Simulation summary

## AlB2-type NbB2, at a pressure of 6 GPa
PBEsol results
change in volume: -1.900 %

## In2CuNi3 (space group P-6m2), at the lattice parameters of Ni3AgIn2
optB86b-vdW results
density of states within about 0.2 eV of the Fermi level: 0.586 states/eV per atom

## delafossite GaCuO2 (space group R-3m), under uniaxial strain of +3.6% in the [0001] direction
LDA results
electron effective mass: 0.42 electron masses

## MgTe (space group Fm-3m)
GW (G₀W₀@PBE) results
calculated band gap: 1.25 eV
measured: MgTe (phase not stated): band gap 3.5 eV (approximate value)

## Al2ScInN4 (space group R-3m)
PBEsol results
lowest optical phonon at the zone centre (negative if imaginary): 115.8 cm⁻¹
mean electronic relative permittivity: 7.652
mean lattice thermal conductivity at 300 K: 11.11 W/(m K)
lattice thermal conductivity across the c axis at 300 K: 13.23 W/(m K)
lattice thermal conductivity along the c axis at 300 K: 6.862 W/(m K)
mean lattice thermal conductivity at 300 K with a single isotope of each element: 11.12 W/(m K)

## rocksalt BaS, at a pressure of 2 GPa
PBEsol results
calculated smallest direct gap: 1.996 eV
measured: BaS (NaCl type, Fm-3m) at ambient pressure: smallest direct gap 3.94 eV (single crystal, 2 K, direct gap at X point)

## cassiterite (SnO2), at a pressure of 8 GPa
PBEsol results
hole mass (harmonic mean over directions): 1.335 m_e

## B2 AlRu, (111) biaxial strain, ε = -2.25%
PBE results
resistivity times mean free path, ρλ (in the basal plane): 5.488 10⁻¹⁶ Ω m²
resistivity times mean free path, ρλ (along c): 5.666 10⁻¹⁶ Ω m²
energy relative to the unstrained cell: 18.74 meV/atom
mean in-plane stress, positive in tension: -10.04 GPa

## TiAgRhRu (space group F-43m)
PBEsol results
density: 10.21 g/cm³
mean distance to the nearest neighbour: 2.668 Å
lattice constant a: 6.162 Å
mean distance from the Ti site to its 8 nearest neighbours: 2.668 Å

## ordered In0.5Al0.5P (space group P-4m2), under uniaxial strain of -3.6% in the [100] direction
PBE results
volume: 23.0 Å³ per atom

## rock-salt NbC (space group Fm-3m), at 2.5 GPa
PBEsol results
phonon-limited resistivity at 300 K: 17.2 μΩ cm
measured: NbC (Fm-3m) at ambient pressure: resistivity 35 μΩ cm (295 K, handbook value)

## NaHg2 (space group Fd-3m), on the lattice of NaAg2
PBEsol results
remark: without LO-TO splitting
highest zone-center phonon: 230 cm⁻¹